We ran MACE-MPA-0 (machine-learned potential) on MgIrRuCoC in Pmm2 (2 + 2 superlattice) and found that its B0 is 210 GPa.
When NiPtAuZn in P4/mmm (1 + 1 superlattice) is calculated with PET-OMat-S (machine-learned potential), the B0 is 163 GPa.
When NiGe2 in Fm-3m is calculated with r2SCAN, the B0 is 123 GPa.
When Al2Ga2Se3STe2 in Cm (1 + 1 superlattice) is calculated with SevenNet-l3i5 (machine-learned potential), the B0 is 24 GPa.
We ran MACE-MPA-0+D3(BJ) (machine-learned potential) on Cu2O3 in Fdd2 and found that its B0 is 109 GPa.
We ran PET-OMat-S (machine-learned potential) on Y3PtZn2 in P4/mmm and found that its B0 is 71 GPa.
When 1T-PdTe2 is calculated with r2SCAN+D3(BJ), the B0 is 63 GPa. Experimentally, PdTe2 (P-3m1) has a bulk modulus of 102 GPa (trigonal CdI2 type, high-pressure X-ray diffraction).
We ran PBEsol on MgSc2O in R-3m and found that its B0 is 81 GPa.
When Zn2Ga2O5 in R3m is calculated with MACE-MPA-0 (machine-learned potential), the B0 is 155 GPa.
When SrLaNO in R3m is calculated with MACE-MPA-0+D3(BJ) (machine-learned potential), the B0 is 98 GPa.
When MgZrCo4 in F-43m is calculated with PET-OMat-S (machine-learned potential), the B0 is 135 GPa.
When TiAg3 in Pmmn is calculated with EAM (force field), the B0 is 110 GPa.
We ran PBEsol on BaSrO2 in P-6m2 (3 + 3 superlattice) and found that its B0 is 82 GPa.
When InGaP2 in P3m1 (2 + 2 superlattice) is calculated with HSE06, the B0 is 75 GPa.
When YScN2 in P4/mmm (1 + 1 superlattice) is calculated with r2SCAN, the B0 is 186 GPa.
When Rh2SnSiS2 in P-1 (4 + 4 superlattice) is calculated with MACE-MPA-0 (machine-learned potential), the B0 is 118 GPa.
When Ti2Cu3Ag3 in Pmm2 (1 + 1 superlattice) is calculated with PET-MAD-S 1.6 (machine-learned potential), the B0 is 118 GPa.
When MoCo2Ga in I4/mmm is calculated with PET-OMat-S (machine-learned potential), the B0 is 206 GPa.
When In4SeS in R-3m (2 + 2 superlattice) is calculated with PET-MAD-S 1.6 (machine-learned potential), the B0 is 25 GPa.
We ran PET-OMat-S (machine-learned potential) on NbFeNi2 in P4/mmm and found that its B0 is 166 GPa.
We ran SevenNet-0 (machine-learned potential) on NbMoIr2Co4 in Pm (1 + 1 superlattice) and found that its B0 is 208 GPa.
When CrMoB in P4/nbm (2 + 2 superlattice) is calculated with PBEsol, the B0 is 305 GPa.
When EuLiTeH in P4/nmm is calculated with r2SCAN, the B0 is 36 GPa.
We ran MACE-MPA-0 (machine-learned potential) on Pb3SnSe2Te2 in Cm and found that its B0 is 36 GPa.
When CsAlBiH in P3m1 is calculated with PET-MAD-S 1.6 (machine-learned potential), the B0 is 25 GPa.
When TaNbAsP in Pm (2 + 2 superlattice) is calculated with PET-MAD-S 1.6 (machine-learned potential), the B0 is 164 GPa.
When Hf2TaWSi2 in P21/m (4 + 4 superlattice) is calculated with PET-OMat-S (machine-learned potential), the B0 is 181 GPa.
We ran PBEsol on Sr2SiGeO6 in P4/mmm (1 + 1 superlattice) and found that its B0 is 199 GPa.
When Ca3MgN in Pm-3m is calculated with PBEsol, the B0 is 45 GPa.
We ran PET-OMat-S (machine-learned potential) on MoNi3Cu2Pd2 in Pm (2 + 2 superlattice) and found that its B0 is 181 GPa.
When IrRhSi2 in P21/m (1 + 1 superlattice) is calculated with PET-OMat-S (machine-learned potential), the B0 is 200 GPa.
When Rb2K2ZnCdPbSn in Cm (1 + 1 superlattice) is calculated with PET-MAD-S 1.6 (machine-learned potential), the B0 is 13 GPa.